DFT results

Si3Ge (P-4m2) by hybrid DFT (HSE06) -> computed band gap 0.93 eV
indium monoselenide (R3m, no. 160), two-dimensional structure, 3-layer by PBEsol+D3 -> computed band gap 0.72 eV; vs lab value: InSe (gamma, layered, R3m): optical gap 1.9 eV (few layers, 2 layers, photoluminescence)
Ge3SiSn4 (Cm, no. 8) by hybrid DFT (HSE06) (remark: doubtful: the step to a band edge, which was taken from another method's bands, may not hold here) -> computed band gap 0.00 eV
MoSi6W2 (C2/m, no. 12), (100) surface plane, thickness t = 15.6 Å by DFT-LDA -> computed band gap 0.00 eV
lead(II) iodide (P42/mnm, no. 136), (001) surface plane, thickness t = 9.5 Å by HSE06@PBE -> computed band gap 2.76 eV; vs lab value: bulk PbI2 (hexagonal, P-3m1): band gap 2.57 eV
tungsten trisulfide (P4/ncc, no. 130), two-dimensional structure, 1L by rev-vdW-DF2 -> computed band gap 1.06 eV
MoTe8W3, two-dimensional structure by DFT (PBE) -> computed band gap 0.00 eV
zinc-blende cadmium oxide by vdW-DF -> computed band gap 0.00 eV; vs lab value: CdO (Fm-3m): optical gap 2.3 eV